Computed values

| Crystal | Symmetry | System | Theory | Remark | Result | expt. |
|---|---|---|---|---|---|---|
| Nb5MoC3B3 | P3m1 | external pressure of 5 GPa | PET-OMAD-S (machine-learned potential) | - | volume 11.1 Å³/atom | - |
| InGaSSe | P-6m2 | - | r²SCAN+D3(BJ) | - | calculated smallest direct gap 1.222 eV | - |
| LaNi3 | R-3m | - | r2SCAN meta-GGA | doubtful | density of states within about 0.4 eV of the Fermi level 0.765 states/eV per atom | - |
| FeIrP | Amm2 | -3% biaxial strain in the (001) plane | DFT (PBE) | - | lattice constant a 3.557 Å; lattice constant b 10.20 Å; lattice constant c 6.239 Å; density 12.28 g/cm³; mean distance to the nearest neighbour 2.245 Å; shortest distance from Ir to its first shell of neighbours 2.253 Å | - |
| GeSiO4 | Immm | - | DFT (PBEsol) | - | density 5.234 g/cm³; mean distance to the nearest neighbour 1.802 Å; lattice constant a 6.112 Å; lattice constant b 6.119 Å; lattice constant c 11.18 Å | - |
| Sn3ZrSe6Te2 | Pm | - | PBE+D3(BJ) | - | formation energy -0.50 eV/atom | - |
| 2H delafossite CuInO2 | - | (11-20) plane strained biaxially by -1.6% | DFT (PBE) | - | volume 14.1 Å³/atom | unstrained CuInO2 (R-3m): volume 13.60 Å³/atom (diffraction) |
| Pt3IrGeSi3 | Pm | - | r²SCAN+rVV10 | - | density of states within about 0.2 eV of the Fermi level 0.238 states/eV per atom | - |
| Sb2Te2S | R3m | - | DFT-LDA | - | calculated band gap 0.39 eV | - |
| rutile-type CaBr2 | - | - | MACE-MPA-0 (machine-learned potential) | - | volume 34.7 Å³/atom | CaBr2 (Pnnm): volume 32.74 Å³/atom (diffraction) |
| HfTaGe2 | P4/mmm | - | MACE-MPA-0 (machine-learned potential) | - | bulk modulus 132 GPa | - |
| beta-NaFeO2-type MgSiN2 | - | (010) plane strained biaxially by +2.4% | DFT (PBEsol) | - | longest distance from Si to its first shell of neighbours 1.777 Å; strain normal to the (010) plane -1.901 % | - |
| chalcopyrite ZnSnP2 | - | - | WC | - | mean electron effective mass 0.07 m_e | - |
| Bi3SbTe6 | - | isolated sheet, uniaxial strain of +1.2% parallel to the shortest primitive vector | DFT (PBE) | - | transverse strain in the plane -0.314 % | - |
| W2SeTe3 | P3m1 | (0001) plane strained biaxially by +1.2% | rVV10 | - | strain normal to the (0001) plane -0.629 % | - |
| NbMo3S8 | P-6m2 | -0.75% axial strain in the [0001] direction | DFT-LDA | - | density of states within about 0.4 eV of the Fermi level 0.190 states/eV per atom | - |
| NaYCdN2 | P-4m2 | - | PET-MAD-S 1.6 (machine-learned potential) | - | volume 20.1 Å³/atom | - |
| Ta2O5 | Pmmn | +0.5% biaxial strain in the (100) plane | DFT (PBEsol) | - | mean electron effective mass 0.43 m_e | - |
| Hf3Nb4C3N4 | Cm | - | DFT-LDA | - | density of states within about 0.4 eV of the Fermi level 0.332 states/eV per atom | - |
| MoReS4 | P-6m2 | - | r2SCAN meta-GGA | - | net magnetic moment 0.14 μB/atom | - |
| CuAu-I-type MnPt | - | - | DFT-LDA | - | density of states within about 0.4 eV of the Fermi level 0.641 states/eV per atom; largest spin moment on one atom 3.350 μB | ordered moment 4.3 μB (for Mn, neutron diffraction) |
| elpasolite Cs2NaLaCl6 | - | - | RPBE | - | Poisson's ratio (Hill average) 0.294; longitudinal speed of sound in a polycrystal 3.179 km/s; transverse speed of sound in a polycrystal 1.716 km/s; elastic Debye temperature 172.2 K | - |
| In2SeS | P-6m2 | - | HSE06@PBE | - | calculated smallest direct gap 1.198 eV | - |
| NaLaSn2O6 | P4/mmm | - | SevenNet-0 (machine-learned potential) | - | formation energy -2.10 eV/atom | - |
| MoTe2 | - | sheet | HSE06 hybrid DFT | - | ionization energy 5.19 eV | - |
| Hf3SnO8 | P-4m2 | - | r2SCAN meta-GGA | doubtful: it includes the strain energy of another functional's geometry | formation energy -3.35 eV/atom | - |
| NaFe2AgF7 | Imma | - | PBE+U | - | volume 13.9 Å³/atom | - |
| zinc-blende BN | - | - | HSE06@PBE | - | calculated smallest direct gap 10.72 eV | BN (hexagonal (layered), P63/mmc): smallest direct gap 6.42 eV (film, 300 K, photocurrent excitation spectroscopy) |
| hcp Co | P63/mmc | (0001) plane strained biaxially by +1.6% | PET-OMat-S (machine-learned potential) | without LO-TO splitting | highest zone-center phonon frequency 266 cm-1 | - |
| VNbN2 | P-6m2 | +3% biaxial strain in the (11-20) plane | DFT (PBE) | - | strain normal to the (11-20) plane -1.691 % | - |
| Mg3Zn2S5 | Immm | - | PBE+D3(BJ) | - | formation energy -1.35 eV/atom | - |
| NbWS4 | P-6m2 | - | DFT-LDA | doubtful: it includes the strain energy of another functional's geometry | formation energy -1.13 eV/atom | - |